Calculated properties

Cu1 Mg1 Rh1 Sn1 [No. 216] by BEEF-vdW -> theoretical Eg 0.00 eV
Cl4 Cs1 Cu2 Tl1(010) surface [No. 23], 11.9 Å thick layer by r²SCAN -> theoretical Eg 3.10 eV
Hf3 S5 Te1 [No. 157] by HSE06+D3 -> theoretical Eg 1.48 eV
Mo1 Ta4 [No. 139] by HSE -> theoretical Eg 0.00 eV
Ga1 Mg1 Sc1(101̄0) surface [No. 189], 6.0 Å thick layer by HSE -> theoretical Eg 0.00 eV
tungsten trisulfide [No. 191] by HSE -> theoretical Eg 0.00 eV
Ga4 Hg1 Sb4 Te1(112̄0) surface [No. 160], 4.4 Å thick layer by HSE -> theoretical Eg 1.59 eV
C1 Sn1 Y2 [No. 166] by HSE -> theoretical Eg 0.00 eV
Ga3 Ge2 Pt1 Sc2 Y1 [No. 38] by HSE -> theoretical Eg 0.00 eV
Ba1 Cu1 Se3 Y1(010) surface [No. 11], 6.1 Å thick layer by HSE -> theoretical Eg 1.91 eV
Sc6Au5Ag [Cmmm] by HSEsol -> theoretical Eg 0.00 eV
Ir1 Rh1 Sn1 Zn1, film, in (110) orientation,, ca. 9 Å thick by HSE -> theoretical Eg 0.00 eV
Al1 Nb2 Ru3(110) surface [No. 123], 8.7 Å thick layer by GGA-PBEsol -> theoretical Eg 0.00 eV
RuRh2Pt6 [C2/m], (100) surface, 8.2 Å film by HSE -> theoretical Eg 0.00 eV
PdPtIn2F12 [C2/m] by optB88-vdW (remark: doubtful: a missing or small moment may come from starting with too little spin, or none) -> theoretical Eg 0.27 eV
Ga1 In2 Se2 Te1 [No. 8] by GW (G0W0@r2SCAN) -> theoretical Eg 1.47 eV
Sr3YZn4 [P4/mmm], (110) surface, 10.6 Å film by r²SCAN -> theoretical Eg 0.00 eV
Mg1 Se3 Y2(100) surface [No. 139], 7.9 Å thick layer by r2SCAN+SOC -> theoretical Eg 0.00 eV
ordered Hf₀.₅Ti₀.₅Ag(110) surface [No. 99], 7.1 Å thick layer by rev-vdW-DF2 -> theoretical Eg 0.00 eV
Cl4 Er1 Na1 [No. 13] by HSE (remark: doubtful: the run may have ended in a false, metastable or unconverged electronic or spin state) -> theoretical Eg 5.02 eV
SrRuGa [P4/nmm], (101) surface, 11.3 Å film by HSE -> theoretical Eg 0.00 eV
CaRu2Ga3 [Cmcm] by PBEsol+DMFT -> theoretical Eg 0.00 eV
Cu2 Mo1 Pt3(110) surface [No. 123], 11.7 Å thick layer by vdW-DF -> theoretical Eg 0.00 eV
Al1 Pd2 Sb1 Zr2(110) surface [No. 122], 6.6 Å thick layer by HSE -> theoretical Eg 0.00 eV
barium magnesium fluoride(010) surface [No. 63], 7.2 Å thick layer by r²SCAN -> theoretical Eg 7.63 eV; vs measured: bulk BaMgF4 (Cmc21): optical gap 9.5 eV (absorption onset from transmission and excitation spectra)
ordered InP₀.₈As₀.₂(100) surface [No. 82], 4.7 Å thick layer by HSE -> theoretical Eg 0.00 eV
HfTa4C2N2 [C2/m] by r²SCAN -> theoretical Eg 0.00 eV
CdHg3Te4 [I-42m] by r²SCAN -> theoretical Eg 0.00 eV
FeNi2 [I4/mmm], (110) surface, 5.2 Å film by WC -> theoretical Eg 0.00 eV
Ga3 Ti4 V1 [No. 140] by GGA-PBEsol -> theoretical Eg 0.00 eV
La8PdSn2, (001) film, about 13 Å thick (on the ordered crystal's own axes) by r²SCAN -> theoretical Eg 0.00 eV
Cd6 O8 Sn1 [No. 225] by r²SCAN -> theoretical Eg 0.51 eV